{"compound": "AcFe₅P₃", "space_group": "Cmcm, orthorhombic", "method": "r²SCAN", "largest atomic moment [μB]": 2.64, "magnetisation [T]": 1.10, "size of the spin polarisation at Fermi level [%]": 36, "lead of parallel spins over the best other order [meV per magnetic atom]": 8}
{"compound": "HoOBr", "space_group": "Pmmn", "method": "r2SCAN+rVV10", "bulk modulus [GPa]": 34}
{"compound": "Y₉C", "space_group": "P6₃/mcm, hexagonal", "method": "r²SCAN", "largest atomic moment [μB]": 0.45, "magnetisation [T]": 0.26, "size of the spin polarisation at Fermi level [%]": 57}
{"compound": "LiCdZnInTe₄", "space_group": "I4̄, tetragonal", "system": "light: lamp, lifetime: 1, gap: HSE06, bands: semilocal", "method": "HSE06, with r2SCAN's spin-orbit correction", "calculated band gap in the cell [eV]": 1.79}
{"compound": "La₄Ni₂Ru", "space_group": "I4̄2d, tetragonal", "method": "r²SCAN", "formation energy [eV per atom]": -0.2}
{"compound": "SrSnAs₂", "space_group": "I4̄2d, tetragonal", "method": "r2SCAN+rVV10", "formation energy [eV per atom]": -0.7}
{"compound": "Ba5Ti4Ge(BO3)10", "space_group": "R-3c", "method": "HSE06", "calculated band gap [eV]": 4.4}
{"compound": "YScZrO₅", "space_group": "P2₁/c, monoclinic", "method": "r²SCAN", "volume [Å³ per atom]": 13}
{"compound": "LaMoN₃(101̄1) surface", "space_group": "P31c, trigonal", "method": "r²SCAN", "remark": "perhaps lowered by a distortion", "surface energy [J/m²]": 0.9}
{"compound": "Bi₄Fe₂O₉", "space_group": "P4̄2₁c, tetragonal", "method": "r2SCAN+U", "largest atomic moment [μB]": 2.60, "magnetisation [T]": 0.00, "lead of parallel spins over the best other order [meV per magnetic atom]": -7}
{"compound": "Sc₄C₃", "space_group": "I4/mmm, tetragonal", "method": "HSE06", "calculated band gap [eV]": 0.0}
{"compound": "titanium(IV) fluoride", "space_group": "P6₃/m, hexagonal", "method": "r2SCAN+U+rVV10", "bulk modulus [GPa]": 24}
{"compound": "Ag₂HfIrO₅", "space_group": "C2/m, monoclinic", "method": "r²SCAN", "largest atomic moment [μB]": 0.59, "magnetisation [T]": 0.00, "size of the spin polarisation at Fermi level [%]": 0.00, "lead of parallel spins over the best other order [meV per magnetic atom]": -27}
{"compound": "FePdSb4", "space_group": "P2/m", "method": "r2SCAN+rVV10", "volume [Å³ per atom]": 22}
{"compound": "Ag₄P₃", "space_group": "P2₁/m, monoclinic", "method": "r2SCAN+rVV10", "volume [Å³ per atom]": 18}
{"compound": "BaMgVF6", "space_group": "P21", "method": "r2SCAN+U", "density [g/cm³]": 4.37, "energy above competing phases [meV/atom]": 75}
{"compound": "Ba₂Rh₅B₄", "space_group": "Fmmm, orthorhombic", "method": "r2SCAN+DMFT at 600 K with a fixed double counting", "magnetic ions' share of the states at the poorer edge of the gap by DMFT, taken as 0 if there is no gap or a wide band sets it [%]": 0.00}
{"compound": "Co2Sb2O5", "space_group": "P21/c", "method": "r2SCAN+U+rVV10", "formation energy [eV per atom]": -1.3}
{"compound": "Ti₂SnO₄", "space_group": "P2₁/c, monoclinic", "method": "r2SCAN+U+rVV10", "volume [Å³ per atom]": 12}
{"compound": "Ti₃MoN₅", "space_group": "P6̄m2, hexagonal", "method": "r²SCAN", "volume [Å³ per atom]": 11}
{"compound": "Pd₃Ge", "space_group": "I4/mmm, tetragonal", "method": "r²SCAN", "net magnetic moment [μB per atom]": 0.0}
{"compound": "Bi₂Al₄O₈(O₂)", "space_group": "Pnma, orthorhombic", "system": "no spin", "method": "r2SCAN+rVV10", "formation energy [eV per atom]": -2.5}
{"compound": "Mn₄CoSiB₂", "space_group": "I4/mcm, tetragonal", "method": "r²SCAN", "self-consistent anisotropy field in r2SCAN [T]": -0.6, "self-consistent magnetic hardness κ in r2SCAN": 0.00, "self-consistent bound on the energy product in r2SCAN [kJ/m³]": 0, "magnetisation μ0M in r2SCAN [T]": 1.69}
{"compound": "NiN₂O₂F₄", "space_group": "C2/m, monoclinic", "method": "r2SCAN+rVV10", "bulk modulus [GPa]": 43}
{"compound": "Cr₂Mo₂Te₅", "space_group": "P1̄, triclinic", "method": "r2SCAN+rVV10", "energy above competing phases [meV/atom]": 28, "cohesive energy [eV/atom]": 3.90, "states at Fermi level [per eV per atom]": 0.41}
{"compound": "NiSe4", "space_group": "C2/m", "method": "r2SCAN+rVV10", "formation energy [eV per atom]": 0.0}
{"compound": "Mg₂NF", "space_group": "R3̄m, rhombohedral", "method": "r²SCAN", "volume [Å³ per atom]": 11, "experiment": "Mg2NF (I41/amd): volume = 11.00 Å³/atom (diffraction)"}
{"compound": "Ca₂Gd₂O₅", "space_group": "C2/m, monoclinic", "method": "r²SCAN", "formation energy [eV per atom]": -3.4}
{"compound": "V₄CrRh", "space_group": "Cm, monoclinic", "method": "r²SCAN", "density [g/cm³]": 7.60, "energy above competing phases [meV/atom]": 78, "cohesive energy [eV/atom]": 4.78, "states at Fermi level [per eV per atom]": 0.77}
{"compound": "CrNb2S4", "space_group": "P-3m1", "method": "r2SCAN+rVV10", "density [g/cm³]": 5.08, "energy above competing phases [meV/atom]": 98, "cohesive energy [eV/atom]": 5.41, "states at Fermi level [per eV per atom]": 0.25}
{"compound": "o-hafnium dioxide", "space_group": "Pca2₁, orthorhombic", "method": "r²SCAN", "net magnetic moment [μB per atom]": 0.0}
{"compound": "Co₈Ni₃", "space_group": "C2/m, monoclinic", "method": "PBEsol+DMFT at 600 K with a fixed double counting, paramagnetic", "paramagnet's gap by DMFT [eV]": 0.0, "mass enhancement by DMFT": 2.29, "electronic heat capacity coefficient γ by DMFT, per formula unit [mJ/(mol K²)]": 183.6, "largest instantaneous local moment along one axis by DMFT [μB]": 1.64, "paramagnet's largest lasting local moment along one axis by DMFT [μB]": 0.88}